Calculated properties

rhombohedral CuIr2Ba (R3m), -2.4% biaxial strain in the (0001) plane / r²SCAN+SOC / volume per atom: 21.9 Å3/atom
ScRuNiZn (Pmmm) / r2SCAN / a-axis lattice constant: 3.281 Å / unit-cell edge length b: 4.119 Å / c lattice constant: 4.144 Å / D_calc: 8.008 g/cm^3 / mean distance to the closest neighbouring atom: 2.633 Å
cubic Al4YSr (F-43m), +1% biaxial strain in the (110) plane, other dimensions held / PBEsol / N(E) within ~0.2 eV of EF: 0.579 states/eV per atom / energy difference ΔE with respect to the unstrained lattice: 2.157 meV/atom / avg. in-plane stress (+ = tension): 1.563 GPa
monoclinic GaAl3In2As4P2 (Cm), at 2 GPa / LDA / computed band gap: 0.68 eV
InGaAl4N5As (Cm) / r2SCAN / D_calc: 4.680 g/cm^3 / mean distance to the closest neighbouring atom: 1.952 Å / a-axis lattice constant: 17.85 Å / unit-cell edge length b: 3.296 Å / c lattice constant: 5.277 Å / angle β between the conventional lattice vectors a and c: 90.39 °
orthorhombic Sn2Pb2ZnTe5 (Imm2) / LAK / N(E) within ~0.2 eV of EF: 0.096 states/eV per atom
trigonal Sn7Ge4Si (P3m1) / PBEsol / N(E) within ~0.4 eV of EF: 0.135 states/eV per atom / G_VRH: 26.83 GPa / modulus of elasticity (Hill average): 68.30 GPa / C11: 87.58 GPa / C12: 31.92 GPa / C13: 28.67 GPa
rhombohedral ZnSiS3 (R-3) / LDA (remark: doubtful: it relaxed to a cell whose proportions differ from the given one's by over 8%; without LO-TO splitting) / maximum zone-center phonon frequency (no LO-TO splitting): 468 cm^-1
Hf2ZrRh (P4/mmm), -0.8% uniaxial strain along [110] / PBEsol / softest optical mode frequency at q = 0 (negative if unstable): 82.76 cm^-1
rhombohedral GaIn4As3Sb2 (R3m), +1.5% biaxial strain in the (11-20) plane, other dimensions held / r2SCAN / energy difference ΔE with respect to the unstrained lattice: 4.887 meV/atom / avg. in-plane stress (+ = tension): 1.706 GPa
orthorhombic CoMo2Ti (Imm2) / HSE06 / volume per atom: 14.6 Å3/atom
zinc blende cadmium(II) telluride, +1.5% shear strain between [110] and [001] / bond-order (force field) / energy difference ΔE with respect to the unstrained lattice: 0.473 meV/atom / shear component of the stress tensor: 0.296 GPa
trigonal MoNbSeTe3 (P3m1), +1.5% biaxial strain in the (0001) plane / rVV10 (remark: without LO-TO splitting) / maximum zone-center phonon frequency (no LO-TO splitting): 257 cm^-1
manganese aluminium boride MAB phase (Cmmm), +2% biaxial strain in the (001) plane / BEEF-vdW / volume per atom: 9.4 Å3/atom [expt.: unstrained Mn2AlB2 (Cmmm): volume = 9.35 Å³/atom (diffraction)]
hexagonal Ta3ZnB8 (P6/mmm) / PBEsol (remark: without LO-TO splitting) / maximum zone-center phonon frequency (no LO-TO splitting): 841 cm^-1
trigonal Ga2Ni3Mn (P-3m1) / r²SCAN+rVV10 / N(E) within ~0.2 eV of EF: 0.587 states/eV per atom / spin polarization ratio near the Fermi energy: -29.74 % / maximum local spin moment: 3.772 Bohr magnetons
rhombohedral Ni2PdGe4 (R-3m), +4.5% biaxial strain in the (0001) plane, other dimensions held / vdW-DF-C09 / computed band gap: 0.00 eV
CsCdTlF4 (I4mm) / AK13 / mean high-frequency relative permittivity: 2.438 / n_avg (long-wavelength limit, mean over directions): 1.561 / optical anisotropy Δn (ne − no): 0.008
tetragonal HgCd4SeTe4 (I-4), +2.4% uniaxial strain along [110], other dimensions held / HSE06 / computed band gap: 1.03 eV
BaCuP (P-6m2) / rSCAN / volume per atom: 23.2 Å3/atom
monoclinic Zn5CdSTe3Se2 (Cm) / r2SCAN / volume per atom: 25.9 Å3/atom
cubic MnCr2Zr (F-43m), on the lattice of TiCr2Mn / BEEF-vdW / net magnetic moment μ: 0.00 μB/atom
bcc sulfur(VI) fluoride, at 4 GPa / HSE06+D3 (remark: doubtful: two programs disagree under rVV10) / a-axis lattice constant: 5.456 Å / ΔV/V: -15.68 % [expt.: SF6 (Im-3m) at ambient pressure: a = 5.89 Å (190 K, neutron powder diffraction)]
rhombohedral boron subphosphide (R-3m) / r2SCAN / a-axis lattice constant: 5.978 Å / c lattice constant: 11.83 Å / D_calc: 2.608 g/cm^3 / mean distance to the closest neighbouring atom: 1.765 Å / mean interatomic distance between phosphorus and its 3 nearest neighbouring atoms: 1.911 Å [expt.: a = 5.989, c = 11.859 Å (powder X-ray diffraction), density = 2.6 g/cm³ (crystal or theoretical maximum density)]
rhombohedral Zn3CaBa2O3S3 (R3), -1.5% biaxial strain in the (0001) plane / r²SCAN+D3(BJ) / computed band gap: 3.16 eV
trigonal Pb3Sn3Si2 (P3m1), +1% biaxial strain in the (0001) plane / LDA / volume per atom: 31.1 Å3/atom
antifluorite dilithium oxide / HSE06+BSE / n at 589 nm including e–h interaction: 1.722 [expt.: refractive index = 1.64 (at 590 nm)]
GaO (Imm2), -1% uniaxial strain along [010] / revPBE0 / computed band gap: 3.59 eV
SrCu2Al (P63/mmc) / PBEsol / volume per atom: 20.7 Å3/atom
rhombohedral YCd2SbO6 (R3), on the lattice of Cd2YBiO6 / r2SCAN / mean distance to the closest neighbouring atom: 2.096 Å / average nearest-neighbor distance at the 6-coordinate Sb site: 2.025 Å
monoclinic lutetium sesquioxide (C2/m) / PET-OMat-S (machine-learned potential) / volume per atom: 13.0 Å3/atom [expt.: Lu2O3 (I213): volume = 13.94 Å³/atom (diffraction)]
tetragonal Sc4SiSe3 (I4/mmm), -1% uniaxial strain along [100] / PET-OMAD-S (machine-learned potential) / softest optical mode frequency at q = 0 (negative if unstable): 91.38 cm^-1